In experiments on TaGe2 (P6222), the volume is 15.79 Å³/atom (diffraction). When TaGe2 (P6222) is calculated with DFT-HSE06, the cell volume per atom is 16 Å³ per atom.